crystal; symmetry; case; functional; theoretical smallest direct gap [eV]; experiment
M'-yttrium orthotantalate (010) surface; -; 16.3 Å slab; PBE0@PBE; 6.903; bulk YTaO4 (C2/c): optical gap = 5.0 eV (single crystal, absorption edge from Tauc plots of polarized transmittance)
LiSbTe2; R-3m; -; GLLB-SC; 1.302; -
matlockite-type BaFCl; P4/nmm; (100) surface, 4.3 Å film; PBE0@PBE; 7.581; -
PtPdSe2S2; P21/c; -; TPSS; 0.703; -
cubic scandium(III) nitride (001) surface; -; 4.5 Å slab; DFT-r2SCAN; 0.844; bulk ScN (rock-salt, Fm-3m): smallest direct gap = 2.1 eV
Mg2OsH6 (111) surface; Fm-3m; 3.8 Å slab; HSE06@PBE; 5.061; -
ordered Cd0.5Zn0.5S (11-20) surface; R3m; 5.9 Å slab; PBE+D3(BJ); 2.091; -
monoclinic calcium dicarbide-II (010) surface; -; 8.2 Å slab; DFT-HSE06; 3.433; -
BiSbSe3; R3m; 2D sheet, 3L; DFT (LDA); 0.260; -
Bi2O2Se (bismuth oxyselenide); I4/mmm; (101)-oriented surface, 7.5 Å slab; HSE06@PBE; 2.604; -
BN; P-6m2; sheet, 5 layers; HSE06@PBE; 5.868; BN (hexagonal (layered), P63/mmc): smallest direct gap = 6.42 eV (film, 300 K, photocurrent excitation spectroscopy)
anatase-type zirconium(IV) oxide (001) surface; -; 13.5 Å slab; HSE06@PBE; 5.209; bulk ZrO2 (monoclinic, P21/c): smallest direct gap = 5.3 eV (electron energy loss spectroscopy)
cubic KBH4; F-43m; (110) surface, 11.9 Å film; HSE06+D3(BJ); 6.384; -
HfO2 (hafnium(IV) oxide); P-3m1; -; DFT (LDA); 4.999; HfO2 (monoclinic, P21/c): smallest direct gap = 5.61 eV (powder, 300 K, diffuse reflectance)
AlBN2; P3m1; -; HSE06@PBE; 6.333; -
In2SeS; Cm; sheet, 1 layer; HSE06@PBE; 2.547; -
PbSnSe2 (100) surface; P4/nmm; 4.3 Å slab; DFT-PBEsol; 1.501; -
ZnGeN2 (zinc germanium dinitride); R3m; (11-20)-oriented surface, 4.8 Å slab; DFT-HSE06; 1.696; bulk ZnGeN2 (orthorhombic, Pna21): band gap = 3.3 eV (direct)
YScInN3; P3m1; (11-20) surface, 10.1 Å film; DFT-HSE06; 1.877; -
Ga2TeSe; P3m1; sheet, 2 layers; DFT-r2SCAN; 1.369; GaTe0.5Se0.5 (alloy, monoclinic, C2/m): band gap = 1.8 eV (nanostructure, photoluminescence)
HgZn2Se3 (100) surface; Imm2; 6.1 Å slab; HSE06@PBE; 2.337; -
PbZrS2F2; P4mm; 2D sheet, thickness 1 layer; HSE06@PBE; 2.888; -
GaP (gallium monophosphide); R-3m; -; PBE0@PBE; 2.528; GaP (zincblende, F-43m): smallest direct gap = 2.78 eV (300 K, at zone centre)
ferroelectric sodium nitrite (100) surface; -; 8.9 Å slab; DFT-r2SCAN; 2.761; bulk NaNO2 (Imm2): optical gap = 3.14 eV (293 K)
Ga2AlAs2Sb (010) surface; Cm; 4.2 Å slab; DFT-HSE06; 2.282; -
zinc-blende Si0.5Sn0.5 (110) surface; -; 8.6-Å-thick slab passivated with hydrogen; GLLB-SC; 1.936; -
ordered Si0.5Ge0.5 (010) surface; Imm2; 17.8-Å-thick slab passivated with hydrogen; HSE03; 1.363; -
Al2GeSiO7; Cm; (010) surface, 7.8 Å film; PBE0@PBE; 5.625; -
CdSnTe3 (11-20) surface; R3m; 8.9 Å slab; DFT-PBE; 0.919; -
Ca4PAsI2; C2/m; (010) surface, 4.4 Å film; HSE06@PBE; 2.233; -
Ge2PBr; Pmn2_1; 2D sheet, thickness 1 layer; rSCAN; 1.428; -
alpha-cesium hydrogen fluoride (100) surface; I4/mcm; 15.3 Å slab; HSE06@PBE; 8.422; -